DFT results

formula, symmetry, case, method, remark, theoretical lowest direct bandgap [eV], lab value
SrPbO3, Imma, -, vdW-DF-cx, -, 0.461, SrPbO3 (Pnma): band gap = 1.76 eV (optical)
rhombohedral BiS3Sb, "R3m, #160", on the lattice of BiSbSe3, DFT-PBE, -, 0.604, -
rhombohedral sodium metabismuthate, "R-3c, #167", -, HSE06@PBE, -, 1.311, -
rhombohedral Ge4SSnTe4, "R3m, #160", -, DFT (LDA), -, 0.691, -
tetragonal GeO8SiZn4, "I-4, #82", +3.6% shear strain between [001] and [100], HSE06@PBE, -, 4.310, -
RbLuAsI, R3m, at 2 GPa, PBE0@PBE, -, 3.363, -
zincblende GeSi, -, -, HSEsol, -, 2.114, -
tetragonal PbSe2Sn, "P4mm, #99", -, DFT-PBE, doubtful: the gap is so narrow that the bands may be crossed or inverted, 0.479, -